cubic SnSi3C4 (P-43m) by DFT-LDA → average volume per atom 11 Å³/atom
orthorhombic TiGe2O6 (C222) by DFT (PBEsol) → average volume per atom 18 Å³/atom
In4AlN5 (C2/m) by DFT (PBEsol) → average volume per atom 12 Å³/atom
tetragonal WMoGeSi3 (P4mm) by PET-OMat-S (machine-learned potential) → average volume per atom 14 Å³/atom
monoclinic LaAlNb2O8 (Cm) by r2SCAN meta-GGA → average volume per atom 14 Å³/atom
Rb2O (R-3m) by DFT (PBE) → average volume per atom 35 Å³/atom; vs experiment: Rb2O (Fm-3m): volume 25.52 Å³/atom (diffraction)
HfZrNbN3 (Imm2) by DFT (PBE) → average volume per atom 12 Å³/atom
rhombohedral Cd2STe (R3m) by PET-OMAD-S (machine-learned potential) → average volume per atom 29 Å³/atom
karrooite (MgTi2O5) (Cmcm) by SevenNet-l3i5 (machine-learned potential) → average volume per atom 12 Å³/atom; vs experiment: volume 11.37 Å³/atom (diffraction)
tetragonal SnSi2 (I41/amd) by PET-OMAD-S (machine-learned potential) → average volume per atom 19 Å³/atom
trigonal PdCoNi (P3m1) by PET-OMat-S (machine-learned potential) → average volume per atom 13 Å³/atom
rhombohedral NbSTe (R3m) by PBE+D3(BJ) → average volume per atom 22 Å³/atom
L12 Fe3Ni (Pm-3m) by EAM (force field) → average volume per atom 11 Å³/atom
alpha-cristobalite SiO2 (P41212) by non-SCC DFTB (tight binding) → average volume per atom 14 Å³/atom; vs experiment: volume 14.40 Å³/atom (338 K, diffraction)
orthorhombic Ga3As2N (Cmc21) by DFT (PBEsol) → average volume per atom 18 Å³/atom
Sr2ZrTiO6 (Fm-3m) by PBEsol+U → average volume per atom 13 Å³/atom